With GW (G₀W₀@HSE06), we obtain for rubidium sodium zinc oxide (RbNaZnO₂) in I4mm, no. 107 a computed lowest direct bandgap of 4.248 eV. With DFT (r2SCAN), we obtain for Rb₂MnCl₄Br₂ in I4/mmm, no. 139 (lattice parameters set to K₂MnCl₄Br₂ values) a highest spin magnetic moment among all atomic sites of 3.056 μ_B. With DFT (r2SCAN), we obtain for the Ru-Cu compound Ru₅Cu in P6̄2m, no. 189 (lattice parameters set to Ru₅Pt values) an intrinsic resistivity at 300 K of 34.3 μΩ·cm. Calculations on BaCaN4 in C2 with MS-PBEl yield a DOS near EF (about ±0.2 eV) of 0.481 states/eV per atom. Calculations on sodium silver aluminum sulfide (NaAgAl₂S₄) in I4̄, no. 82 (+2% biaxial strain parallel to (001), zero out-of-plane strain) with CHGNet 0.3.0 (machine-learned potential) yield an E_strained − E_unstrained of 5.916 meV atom⁻¹ and a mean in-plane stress σ∥ (positive = tensile) of 1.930 GPa. Calculations on Cs₂HSeI in P2₁/m, no. 11 with DFT (r2SCAN) yield a mean radius of the first coordination shell around the cesium site of 3.659 Å. Calculations on calcium copper oxide (CaCuO₂) in P4/mmm, no. 123 ((100) plane strained biaxially by +3%) with DFT (r2SCAN) yield a c-axis lattice parameter of 3.259 Å, a volumetric mass density of 4.642 g/cm³, a mean nearest-neighbour distance of 2.059 Å, a d_min(Cu–first shell) of 1.885 Å, a d_max from Cu to its first coordination shell of 1.974 Å and a (100) out-of-plane strain of -1.645 %. In experiments on unstrained CaCuO2 (tetragonal, P4/mmm), a = 3.85, c = 3.16 Å. Calculations on Ag2Al2SeS3 in C2 with DFT (r2SCAN) yield an incompressibility of 67 GPa. With vdW-DF3-opt1, we obtain for Pb₂Cd₂S₃Te in Pm, no. 6 (under uniaxial strain of +4.5% in the [010] direction) a computed lowest direct bandgap of 1.283 eV. With TM, we obtain for ZrSnPt6 in Fm-3m an atomic volume of 16.1 Å³/atom. With hybrid DFT (HSE06), we obtain for the Ca-Cu-Al compound CaCuAl₆ in P4/mmm, no. 123 a computed energy gap of 0.00 eV. Calculations on the Rh-Ni compound RhNi₇ in Fm3̄m, no. 225 with DFT (PBEsol) yield a computed energy gap of 0.00 eV. With hybrid DFT (HSE06), we obtain for lithium niobate-type MgTiO₃ (under uniaxial strain of +2% in the [112̄0] direction) a computed energy gap of 5.07 eV. Measurements on unstrained MgTiO3 (geikielite, R-3) find a band gap of 3.7 eV. Calculations on YNi₂B₂C in I4/mmm, no. 139 ((100) plane strained biaxially by +1.2%) with DFT (PBEsol) yield an intrinsic resistivity at 300 K of 32.1 μΩ·cm. In experiments on unstrained YNi2B2C (I4/mmm), the resistivity is 50 μΩ cm (polycrystal, 300 K, four-probe). With SevenNet-0+D3(BJ) (machine-learned potential), we obtain for cadmium mercury beryllium telluride (Cd₃HgBe₂Te₆) in P3m1, no. 156 a second-order elastic constant C44 of 7.79 GPa, a VRH Poisson's ratio of 0.395, a speed of sound (longitudinal, polycrystalline) of 3.150 km/s, a transverse acoustic velocity vT in polycrystalline form of 1.313 km/s and a ΘD (elastic) of 142.6 K. With DFT (r2SCAN), we obtain for zirconium molybdenum tungsten silicide (Zr₃MoW₂Si₃) in Amm2, no. 38 (remark: doubtful) an intrinsic resistivity at 300 K of 143.3 μΩ·cm. With r²SCAN+D4, we obtain for ordered Ba₀.₈Sr₀.₂O in I4/m, no. 87 (remark: without LO-TO splitting) a top zone-centre optical mode of 311 1/cm. Calculations on Ga₄Al₃PAs₆ in R3m, no. 160 (under uniaxial strain of +3% in the [0001] direction) with DFT (r2SCAN) (remark: without LO-TO splitting) yield a top zone-centre optical mode of 402 1/cm. With DFT (PBEsol), we obtain for PbCdSTe in R3m, no. 160 an atomic volume of 31.3 Å³/atom. Calculations on Al₃P₂As in Pmn2₁, no. 31 with DFT-LDA yield a computed energy gap of 1.20 eV. Calculations on SrMg2F6 in P-31m with DFT (PBEsol) yield an atomic volume of 13.6 Å³/atom. With PET-OMat-S (machine-learned potential), we obtain for the Ti-Mo-Ru-Ni compound TiMoRu₃Ni₃ in P4mm, no. 99 a Voigt–Reuss–Hill shear modulus of 105.6 GPa, a Hill-averaged Young's modulus of 274.2 GPa, a second-order elastic constant C11 of 320.4 GPa, a second-order elastic constant C12 of 171.5 GPa, a second-order elastic constant C13 of 185.3 GPa and a second-order elastic constant C33 of 313.5 GPa. Calculations on InSn3C3N in Pm with SevenNet-0 (machine-learned potential) yield an atomic volume of 16.3 Å³/atom. With hybrid DFT (HSE06), we obtain for Lu2Ti2O7 in C2/m (+3% uniaxial strain along [001], other dimensions held) a computed lowest direct bandgap of 5.505 eV, an E_strained − E_unstrained of 7.908 meV atom⁻¹ and a σ (uniaxial, tension positive) of 5.901 GPa.